First-principles data

Calculations on LaCuZr2O6 in P4/mmm with r2SCAN+D3(BJ) yield a ΔHf of -3.0 eV atom⁻¹.

With DFT-PBE, we obtain for FeCoNb2S2 in No. 6 (keeping the Nb2CoAlS2 lattice) a total magnetic moment per atom of 0.6 Bohr magnetons per atom.

With DFT (LDA), we obtain for InAuSSe in No. 160 (at a pressure of 6 GPa) a computed Eg of 0.0 eV.

With PET-MAD-S 1.6 (machine-learned potential), we obtain for ZnAgPt2 in No. 47 ((100) plane strained biaxially by +2%) a ΔE vs. the undeformed cell of 8.988 meV/atom and a mean in-plane stress σ∥ (positive = tensile) of 4.641 GPa.

Calculations on SiGe in No. 187 with GFN1-xTB (tight binding) yield a volume per atom of 23 Å3/atom.

With DFT-PBEsol, we obtain for InSc4N5 in I4/m a lowest zone-center optical phonon frequency (negative if imaginary) of 166.0 cm-1, an average ε∞ of 10.04 and a static refractive index n(0) averaged over directions of 3.168.

With PBE+D3(BJ), we obtain for CuSbF2Cl2 in No. 31 a volume per atom of 18 Å3/atom.

With DFT-PBE, we obtain for Ti3CaBa2O9 in No. 38 ((001) plane strained biaxially by +1.5%) a distance from O to its farthest first-shell neighbor of 2.019 Å and an εzz (z normal to the (001) plane) of -0.893 %.

Calculations on MoWZr2S8 in No. 156 (+1.5% [1-100] uniaxial strain) with PBE+D3(BJ) (remark: doubtful) yield a D(E) averaged from about 0.4 eV below to about 0.4 eV above EF of 0.157 states/eV per atom.

With DFT-r2SCAN, we obtain for LiCu2Lu in No. 225 a D(E) averaged from about 0.2 eV below to about 0.2 eV above EF of 0.642 states/eV per atom and a mean magnitude of the group velocity on the Fermi surface of 5.762 10⁵ m/s.

Calculations on GaSb2 in No. 205 with optB88-vdW yield a volume per atom of 28 Å3/atom.

With PBE+U, we obtain for NiCr3Ag4O8 in No. 10 a total magnetic moment per atom of 0.6 Bohr magnetons per atom.

Experiment gives HfSi (Pnma) a volume of 16.97 Å³/atom (diffraction). With DFT-PBEsol, we obtain for FeB-type HfSi in Pnma a volume per atom of 17 Å3/atom.

With SevenNet-0 (machine-learned potential), we obtain for Ru2RhTa in No. 123 a ΔHf of -0.3 eV atom⁻¹.

Calculations on CSi2O6 in No. 21 with r2SCAN+D3(BJ) (remark: doubtful: it includes the strain energy of another functional's geometry) yield a ΔHf of -2.2 eV atom⁻¹.

When Ni0.5Pt0.5 (alloy, Fm-3m) is measured, the ordered moment is 0.28 μB (for Ni, magnetic diffuse neutron scattering). With DFT-PBEsol, we obtain for L10 PtNi in No. 123 (FM ordering) a D(E) averaged from about 0.4 eV below to about 0.4 eV above EF of 1.458 states/eV per atom, a spin polarisation near the Fermi level of -36.42 % and a highest spin moment of any atom of 0.683 Bohr magnetons.